Simulation summary

Q: What does r²SCAN give for the neutral lithium self-interstitial in H₆LiNa₂Rh (space group P3̄m1, trigonal) (60 atoms per supercell)?
A: The maximum atomic displacement in the host lattice is 1.524 Å.

Task: estimate the HSE03 result for Te substituting for Br in a sheet of Sr2SeBr2 (1 in 14).
Answer: conduction band minimum below the vacuum level 5.6 eV

Q: What does vdW-DF-C09 give for C₅NZr₈ (space group Immm, orthorhombic) (remark: doubtful: it includes the strain energy of another functional's geometry)?
A: The enthalpy of mixing ΔH_mix from the Cmmm end members Zr₄N₃ and Zr₄C₃ is -11.12 meV per atom.

Task: estimate the MACE-MPA-0 (machine-learned potential) result for cobalt incorporated on the boron sublattice in wurtzite boron monophosphide (substitution level 1/24).
Answer: substitution energy 1.1 eV

Task: estimate the r2SCAN+SOC result for Cd substituting for In (next to 1 Al, 5 In and 8 Pd) in Pd4In3Al (space group P4/mmm) (1 in 12).
Answer: density of states within about 0.4 eV of the Fermi energy 0.299 states/eV per atom

Q: What does r2SCAN+SOC give for a (101) slab of Hf₂Ir₃Mg (space group P4/mmm, tetragonal) (9.0 Å thin film)?
A: The electron work function is 3.7 eV.

Q: What does GGA-PBEsol give for a (112̄0) thin film of AgLaPb (around 7 angstroms thick, outermost silver swapped out for gold)?
A: The mean distance to the closest neighbouring atom is 2.955 Å, the thickness t measured between outermost atomic centres is 5.405 Å and the distance from a substituent to the closest unsubstituted atom of the slab is 2.894 Å.

Task: estimate the SOGGA result for sulfur incorporated on the bromine sublattice (4-fold site) in Br₃Cu₂Rb (space group Cmcm, orthorhombic) (substitution level 1/12).
Answer: total spin moment m_s of the cell 0.999 μB and maximum local spin moment 0.137 μB

Q: What does GGA-PBEsol give for a (101) slab of SnV₂ (space group I4/mmm, tetragonal) (15.2 Å thin film)?
A: The surface energy is 2.2 J/m².

Q: What does r²SCAN give for a neutral vacant strontium site (10-fold site) in Ba₂PdSr₂ (space group P4/mmm, tetragonal) (30-site supercell, all Δμ = 0 relative to the elemental phases)?
A: The formation enthalpy is 1.6 eV.

Measurements on MgB7 (Imma) find a band gap of 1.9 eV (single crystal, UV-vis spectroscopy).
Q: What does rMGGAC give for MgB7 (space group C2/m)?
A: The calculated widest band gap in the vicinity of the Fermi level is 1.887 eV and the calculated HOMO-LUMO energy gap ΔE_HL is 1.887 eV.

Task: estimate the DFT-LDA result for N substituting for O (next to 2 Sb and 1 Sc) in ScSbO4 (space group C2/c) (1 in 16).
Answer: total spin moment m_s of the cell 1 μB and maximum local spin moment 0.500 μB